DFT results

According to HSE06, PdP3O9 (P-1, #2) has an electronic permittivity of 2.91, a refractive index of 1.71, a birefringence of 0.161, a reflectance below the gap of 0.068 and an electronic polarisability of 16.9 Å³ per formula unit.
According to HSE06, FeTiO3 (Cc) has an electronic permittivity of 5.59, a refractive index of 2.36, a birefringence of 0.194, a reflectance below the gap of 0.164 and an electronic polarisability of 7.60 Å³ per formula unit. Experiment gives FeTiO3 (ilmenite, R-3) a refractive index of 2.7 (at 589 nm, in the basal plane).
At the r²SCAN+rVV10 and PBEsol+U level, FeAs2O (Pmc21, #26) shows an electronic permittivity of 9.77, an ionic permittivity of 2.38, a refractive index of 3.12, a birefringence of 0.600, a reflectance below the gap of 0.265 and an electronic polarisability of 13.6 Å³ per formula unit.
At the HSE06 level, Ca3Co(SeO3)4 (I41/a, #88) shows an electronic permittivity of 2.80, a refractive index of 1.67, a birefringence of 0.035, a reflectance below the gap of 0.064 and an electronic polarisability of 29.1 Å³ per formula unit.
At the r²SCAN level, K2Ti(IO3)6 (R-3) shows an electronic permittivity of 4.18, an ionic permittivity of 15.3, a refractive index of 2.04, a birefringence of 0.040, a reflectance below the gap of 0.118 and an electronic polarisability of 51.4 Å³ per formula unit.
According to r²SCAN+U and HSE06, Gd2V2O7 (P-1) (remark: has imaginary modes) has an electronic permittivity of 4.28, a refractive index of 2.07, a birefringence of 0.098, a reflectance below the gap of 0.121, an electronic polarisability of 17.8 Å³ per formula unit and a highest polar longitudinal frequency of 929 cm-1.
At the r²SCAN and r²SCAN+rVV10 level, AgAlGeSe4 (I-4, #82) shows an electronic permittivity of 7.11, an ionic permittivity of 2.32, a refractive index of 2.67, a birefringence of 0.021, a reflectance below the gap of 0.207 and an electronic polarisability of 27.8 Å³ per formula unit.
At the HSE06 level, hexagonal CsCdCl3 shows an electronic permittivity of 3.02, a refractive index of 1.74, a birefringence of 0.015, a reflectance below the gap of 0.073 and an electronic polarisability of 13.9 Å³ per formula unit. When CsCdCl3 (P63/mmc) is measured, the refractive index is 1.75 (at 589 nm, along c, grain immersion in white light).
At the HSE06 level, Cs2MoO2S2 (P21/c, #14) shows an electronic permittivity of 3.22, a refractive index of 1.79, a birefringence of 0.151, a reflectance below the gap of 0.081 and an electronic polarisability of 20.0 Å³ per formula unit.
According to HSE06, IrSiTe (P21/c, #14) has an electronic permittivity of 15.2, a refractive index of 3.90, a birefringence of 0.307, a reflectance below the gap of 0.350 and an electronic polarisability of 11.5 Å³ per formula unit.
According to HSE06, α-VO(SO4) (P4/n, #85) has an electronic permittivity of 3.25, a refractive index of 1.80, a birefringence of 0.049, a reflectance below the gap of 0.082 and an electronic polarisability of 7.86 Å³ per formula unit. Measurements on VO(SO4) (phase not stated) find a refractive index of 1.778 (at 589 nm, middle principal value).
At the HSE06 level, Ba6Ru3O14 (P3) shows an electronic permittivity of 4.27, a refractive index of 2.07, a birefringence of 0.101, a reflectance below the gap of 0.121 and an electronic polarisability of 51.4 Å³ per formula unit.
At the r²SCAN+U and HSE06 level, Ba2FeF6 (Cmce, #64) shows an electronic permittivity of 2.23, an ionic permittivity of 6.35, a refractive index of 1.49, a birefringence of 0.008, a reflectance below the gap of 0.039 and an electronic polarisability of 11.3 Å³ per formula unit.
At the HSE06 level, Ba2SrB2S6 (C2/m, #12) shows an electronic permittivity of 4.33, a refractive index of 2.08, a birefringence of 0.254, a reflectance below the gap of 0.123 and an electronic polarisability of 34.3 Å³ per formula unit.
At the r²SCAN level, P4ON6 (Pnnm) shows an electronic permittivity of 3.38, an ionic permittivity of 3.48, a refractive index of 1.84, a birefringence of 0.128, a reflectance below the gap of 0.087 and an electronic polarisability of 15.2 Å³ per formula unit.
According to HSE06, AgCoCrF6 (P-31c, #163) has an electronic permittivity of 2.39, a refractive index of 1.55, a birefringence of 0.055, a reflectance below the gap of 0.046 and an electronic polarisability of 9.38 Å³ per formula unit.
According to HSE06, CaIr2O6 (P-31m, #162) has an electronic permittivity of 9.81, a refractive index of 3.13, a birefringence of 1.568, a reflectance below the gap of 0.266 and an electronic polarisability of 20.6 Å³ per formula unit.
According to r²SCAN and r²SCAN+rVV10, HgCd7Te8 (F-43m, #216) has an electronic permittivity of 8.12, an ionic permittivity of 3.57, a refractive index of 2.85, a birefringence of 0.000, a reflectance below the gap of 0.231 and an electronic polarisability of 93.0 Å³ per formula unit.
At the HSE06 level, Ba3TiSn2O9 (P-3m1, #164) shows an electronic permittivity of 4.41, a refractive index of 2.10, a birefringence of 0.006, a reflectance below the gap of 0.126 and an electronic polarisability of 26.0 Å³ per formula unit.
At the r²SCAN level, Rb2Zr3OF12 (R-3m, #166) shows an electronic permittivity of 2.51, an ionic permittivity of 7.45, a refractive index of 1.58, a birefringence of 0.029, a reflectance below the gap of 0.051 and an electronic polarisability of 20.6 Å³ per formula unit.
At the r²SCAN level, anorthite (CaAl2Si2O8) (P-1, #2) shows an electronic permittivity of 2.53, an ionic permittivity of 4.71, a refractive index of 1.59, a birefringence of 0.017, a reflectance below the gap of 0.052 and an electronic polarisability of 13.5 Å³ per formula unit. Experiment gives it a refractive index of 1.59 (anorthite, at 589 nm, average index) and a size of the birefringence of 0.013 (anorthite, single crystal, at 589 nm).
At the HSE06 level, Ba2Ni(BO3)2 (C2/m, #12) shows an electronic permittivity of 3.40, a refractive index of 1.84, a birefringence of 0.126, a reflectance below the gap of 0.088 and an electronic polarisability of 14.4 Å³ per formula unit.
According to PBEsol+U, CuSbTeO6 (P-31c) has an electronic permittivity of 4.67, an ionic permittivity of 11.4, a refractive index of 2.16, a birefringence of 0.220, a reflectance below the gap of 0.135 and an electronic polarisability of 14.7 Å³ per formula unit.
At the r²SCAN and r²SCAN+rVV10 level, Te2SO7 (Pmn21, #31) shows an electronic permittivity of 3.84, an ionic permittivity of 11.0, a refractive index of 1.96, a birefringence of 0.028, a reflectance below the gap of 0.105 and an electronic polarisability of 16.5 Å³ per formula unit.
At the HSE06 level, GeNb2O6 (R3) shows an electronic permittivity of 4.84, a refractive index of 2.20, a birefringence of 0.024, a reflectance below the gap of 0.141 and an electronic polarisability of 16.5 Å³ per formula unit.
At the r²SCAN level, La6Al2SiS14 (P3, #143) shows an electronic permittivity of 6.17, an ionic permittivity of 10.2, a refractive index of 2.48, a birefringence of 0.053, a reflectance below the gap of 0.181 and an electronic polarisability of 81.6 Å³ per formula unit.
According to PBEsol+U, ZrNb3(PO4)6 (R3, #146) (remark: has imaginary modes) has an electronic permittivity of 3.46, a refractive index of 1.86, a birefringence of 0.027, a reflectance below the gap of 0.090, an electronic polarisability of 53.8 Å³ per formula unit and a highest polar longitudinal frequency of 1235 cm-1.
According to r²SCAN+U and HSE06, Mg2MnO4 (P4122) has an electronic permittivity of 4.03, an ionic permittivity of 5.24, a refractive index of 2.01, a birefringence of 0.019, a reflectance below the gap of 0.112 and an electronic polarisability of 8.60 Å³ per formula unit.
According to HSE06, LaYIn2Se4 (P2/m, #10) has an electronic permittivity of 7.98, a refractive index of 2.82, a birefringence of 0.175, a reflectance below the gap of 0.228 and an electronic polarisability of 39.6 Å³ per formula unit.
According to r²SCAN, PbZr3O8 (I-42m, #121) has an electronic permittivity of 5.50, an ionic permittivity of 68.9, a refractive index of 2.34, a birefringence of 0.156, a reflectance below the gap of 0.162 and an electronic polarisability of 20.2 Å³ per formula unit.
According to HSE06, PbNi3(P2O7)2 (P21/c) has an electronic permittivity of 3.19, a refractive index of 1.79, a birefringence of 0.030, a reflectance below the gap of 0.080 and an electronic polarisability of 25.3 Å³ per formula unit.
According to HSE06, K3PtH5 (P4/mbm) has an electronic permittivity of 2.96, a refractive index of 1.72, a birefringence of 0.041, a reflectance below the gap of 0.070 and an electronic polarisability of 14.6 Å³ per formula unit.